Computed values

With DD-RSH-CAM, we obtain for MgZn2O3 (space group I4/mmm) (at 4.5 GPa) a calculated minimum direct band gap of 5.810 eV. In the lab, MgZn2O3 (alloy, P63mc) shows a band gap of 3.99 eV (film, optical transmission). With evGW0@PBEsol, we obtain for calcium tungsten oxide (space group P2/c, #13) a calculated minimum direct band gap of 5.954 eV. Calculations on SrBiS2Cl (space group C2/m, #12) (on the lattice of CaBiS2Cl) with DD-RSH-CAM+SOC yield a calculated minimum direct band gap of 2.955 eV. Calculations on HgSnCl6 (space group R-3, #148) with B1WC yield a calculated minimum direct band gap of 2.727 eV. Calculations on Cd4S3Te (space group Cm) (-0.5% uniaxial strain along [100]) with PBEsol yield a calculated minimum direct band gap of 0.367 eV. With HSE06+D3(BJ), we obtain for V2S5 (space group P21/m) a calculated minimum direct band gap of 0.505 eV. With WC, we obtain for BaPbSe2 (space group P63/mmc) a calculated minimum direct band gap of 1.236 eV. With DD-PBE0, we obtain for h-boron nitride (space group P63/mmc, #194) (+3% shear strain between [0001] and [1-100]) a calculated minimum direct band gap of 6.757 eV. Experimentally, BN (hexagonal (h-BN), P63/mmc) has a smallest direct gap of 6.45 eV (film, doped, 300 K, photocurrent excitation spectroscopy). With HSE06+D3, we obtain for As4Se3Te3 (space group Cm, #8) (on the lattice of Sb4Se3Te3) a calculated minimum direct band gap of 0.764 eV. With RS-DDH, we obtain for BaWS4 (space group I41/amd, #141) a calculated minimum direct band gap of 2.927 eV. With CAM-B3LYP, we obtain for AgInSSe (space group I212121, #24) a calculated minimum direct band gap of 3.694 eV. Calculations on FrK3Cl4 (space group Cmmm, #65) with HSE06 yield a calculated minimum direct band gap of 5.919 eV.